First-principles data

Sn3S4Se2, sheet, +3% biaxial strain in its plane
functional: HSE06@PBE
calculated smallest direct gap: 1.816 eV

Cd<sub>3</sub>ZnSe<sub>3</sub>Te (Pmm2)
functional: r²SCAN
calculated band gap: 0.93 eV

Mg<sub>2</sub>CdGeS<sub>4</sub> (Cm)
functional: DFT-LDA
density of states within about 0.2 eV of the Fermi level: 0.033 states/eV per atom

C<sub>16</sub>H<sub>12</sub>N<sub>2</sub>O<sub>8</sub>PtS<sub>4</sub> (P-1)
functional: HISS+SOC
mean electron effective mass: 1.31 electron masses

Pb<sub>3</sub>Sn<sub>2</sub>CdTe<sub>6</sub> (C2/m), at 1.5 GPa
functional: GGA-PBEsol
volume: 30.6 Å³ per atom

CuAu-ordered CuGaS2 (P-4m2)
functional: r2SCAN+rVV10
calculated band gap: 0.92 eV
experiment: CuGaS2 (chalcopyrite, I-42d): band gap 2.43 eV (direct)

Pb5SnZnTe7 (R3m)
functional: GGA-PBEsol
volume: 31.4 Å³ per atom

Cu3AsS4 (Pm)
functional: GGA-PBEsol
volume: 18.0 Å³ per atom
experiment: Cu3AsS4 (Pmn21): volume 18.37 Å³/atom (diffraction)

PbB<sub>2</sub>Te<sub>4</sub> (I422)
functional: HSE
volume: 27.5 Å³ per atom

In<sub>4</sub>GaSb<sub>5</sub> (R-3m), at 3 GPa
functional: r²SCAN
density of states within about 0.2 eV of the Fermi level: 0.537 states/eV per atom

YInCO (R-3m)
functional: SevenNet-0 (machine-learned potential)
remark: without LO-TO splitting
highest zone-center phonon frequency: 522 cm⁻¹

alpha-SnSe (Pnma)
functional: vdW-DF-C09
hole mass (harmonic mean over directions): 0.311 m_e
experiment: hole mass 0.15 m_e (orthorhombic, distorted NaCl)

ZnAuSb (P63mc), -1.5% biaxial strain in the (0001) plane
functional: GGA-PBEsol
volume: 21.1 Å³ per atom

BaBi2O4 (R-3m)
functional: vdW-DF2
lowest optical phonon at the zone centre (negative if imaginary): 44.39 cm⁻¹

Sm4SbSe3 (I4/mmm), -1% biaxial strain in the (001) plane
functional: GGA-PBEsol
strain normal to the (001) plane: 0.080 %

Si<sub>2</sub>HfVN<sub>4</sub> (R3m)
functional: v2-sregTM
calculated band gap: 0.00 eV

Zr2PbP (P63/mmc), -1.5% biaxial strain in the (10-10) plane, other dimensions held
functional: r²SCAN
remark: doubtful: the average over energy may be far from the value at the Fermi level itself, and can even change the other way
density of states within about 0.2 eV of the Fermi level: 0.707 states/eV per atom

PbPtO4 (P2/m), on the lattice of SnPtO4
functional: GGA-PBEsol
bulk modulus: 205 GPa

Mn<sub>16</sub>SnGe (C2/m)
functional: GGA-PBEsol
lowest optical phonon at the zone centre (negative if imaginary): 78.72 cm⁻¹

Mg<sub>2</sub>C (Fm-3m), -1% uniaxial strain along [111]
functional: PBEsol+D3(BJ)
volume: 12.8 Å³ per atom

CdHgS<sub>2</sub> (Pna2<sub>1</sub>)
functional: MACE-MPA-0 (machine-learned potential)
volume: 26.7 Å³ per atom

MnPtRuSn (F-43m), at 4 GPa
functional: GGA-PBEsol
lattice constant a: 6.223 Å
density: 12.95 g/cm³
mean distance to the nearest neighbour: 2.695 Å
mean distance from the Ru site to its 8 nearest neighbours: 2.695 Å

C<sub>2</sub>H<sub>2</sub>N<sub>2</sub>O (Pnma)
functional: B1WC
calculated smallest direct gap: 5.373 eV

C<sub>18</sub>H<sub>16</sub>N<sub>2</sub>O<sub>4</sub> (P-1)
functional: rVV10
volume: 9.3 Å³ per atom
experiment: volume 9.92 Å³/atom (293 K, diffraction)

Li<sub>2</sub>SnGeSe<sub>4</sub> (Cm)
functional: DFT-LDA
calculated smallest direct gap: 1.486 eV

Hf<sub>2</sub>GeSiO<sub>8</sub> (I-4)
functional: r²SCAN
lattice constant a: 4.780 Å
lattice constant c: 10.45 Å
density: 8.147 g/cm³
mean distance to the nearest neighbour: 1.781 Å

NaS (Cmce)
functional: SevenNet-0 (machine-learned potential)
remark: doubtful: it relaxed to a cell whose proportions differ from the given one's by over 8%
volume: 24.1 Å³ per atom
experiment: NaS (R-3m): volume 26.23 Å³/atom (diffraction)

Ca2Co3Ag (R-3m)
functional: GGA-PBEsol
formation energy: 0.09 eV per atom

Ru<sub>2</sub>CoSn (F-43m)
functional: WC
net magnetic moment: 0.81 μB per atom

LaMnSbO<sub>6</sub> (P312), at 9 GPa
functional: HSE
remark: doubtful
mean electron effective mass: 1.83 electron masses

Cu3Au-type Sc<sub>3</sub>In
functional: GGA-PBEsol
density: 4.666 g/cm³
mean distance to the nearest neighbour: 3.155 Å
lattice constant a: 4.462 Å
mean distance from the In site to its 12 nearest neighbours: 3.155 Å
experiment: a = 4.46 Å; Sc3In (hexagonal, P63/mmc): density 4.38 g/cm³

C<sub>14</sub>H<sub>4</sub>S<sub>12</sub> (P-1)
functional: rVV10
remark: doubtful
hole mass (harmonic mean over directions): 1.409 m_e